* YZnAsTe in P3m1: r2SCAN+rVV10 total magnetic moment per atom 0.00 Bohr magnetons per atom
* ordered Zr<sub>0.5</sub>Ti<sub>0.5</sub>NCl in P2<sub>1</sub>/m: r2SCAN electronic part of the relative permittivity at the r²SCAN level 5.92
* half-Heusler ScPdBi: r2SCAN+rVV10 theoretical density 8.95 g/cm³, decomposition energy (negative if stable) -142 meV per atom, cohesive energy E<sub>c</sub> 4.65 eV/atom
* α-dicesium molybdate: r2SCANh calculated direct band gap 6.03 eV, theoretical density 4.37 g/cm³, decomposition energy (negative if stable) -168 meV per atom [experiment: density 4.36 g/cm³ (orthorhombic, ceramic, 298 K, theoretical density from X-ray lattice parameters, powder XRD)]
* Na7Li in P-6m2: r2SCAN E<sub>form</sub> 0.02 eV/atom
* N<sub>2</sub>TeS<sub>2</sub>Cl<sub>2</sub> in C2/c: r2SCAN+D4 E<sub>form</sub> 0.00 eV/atom
* PaO<sub>2</sub>F in P2<sub>1</sub>/c: HSE06 calculated direct band gap 4.87 eV
* Th<sub>3</sub>MnBi<sub>4</sub>N<sub>2</sub> in P4/nmm: r2SCAN total magnetic moment per atom 0.00 Bohr magnetons per atom
* potassium germanium triiodide in P2<sub>1</sub>/m: r2SCAN+rVV10 volume 39.4 Å³ per atom
* YRh<sub>2</sub>Si<sub>2</sub> in I4/mmm: PBE total magnetic moment per atom 0.00 Bohr magnetons per atom
* SrLaTcN4 in Pnma: the RPA on the volume (on PBEsol's orbitals) RPA atomic volume 15.59 Å³ per atom
* NaMnF3 in R3: r2SCAN volume 13.2 Å³ per atom [experiment: NaMnF3 (Pnma): volume 12.76 Å³/atom (diffraction)]
* Au<sub>3</sub>Zn<sub>4</sub> in I-43d: PBE E<sub>form</sub> -0.15 eV/atom
* LiFe(O2)2 in P42/n: r2SCAN+U total magnetic moment per atom 0.00 Bohr magnetons per atom
* EuBeGe in P63/mmc: r2SCAN highest magnetic moment on any atom 6.75 μB, saturation magnetic polarisation J<sub>s</sub> 1.35 T, magnitude of the spin polarization at the Fermi level 93 %, E(lowest non-FM order) − E(FM) 33 meV per magnetic atom
* NaTlMg<sub>2</sub>F<sub>6</sub> in P4/mmm: r2SCAN theoretical density 5.12 g/cm³, decomposition energy (negative if stable) 27 meV per atom, cohesive energy E<sub>c</sub> 4.45 eV/atom